Tersoff (force field) predicts that 2H-germanium (2H diamond input geometry) has a volume of 22.6 Å³/atom. In experiments on Ge (Fd-3m), the volume is 22.64 Å³/atom (298 K, diffraction).

SOGGA11 predicts that Y2ScPt6Pd3 (C2/m) has a volume of 16.8 Å³/atom.

HSE predicts that Sn$_2$Ge$_7$Si (P1) has a volume of 24.8 Å³/atom.

PET-OMat-S (machine-learned potential) predicts that Zn$_3$Pt (P4/mmm) has a volume of 14.9 Å³/atom.

r2SCAN+rVV10 predicts that MnCaTe$_2$O$_8$ (C2/m) has a volume of 13.8 Å³/atom.

PET-OMAD-S (machine-learned potential) gives nickel diphosphide (Pnnm) a volume of 13.5 Å³/atom. In the lab, NiP2 (C2/c) shows a volume of 14.50 Å³/atom (diffraction).

GGA-PBEsol gives NbAl (Cmmm) a volume of 16.4 Å³/atom.

GGA-PBEsol predicts that InGa5B2As8 (R3m) has a volume of 21.0 Å³/atom.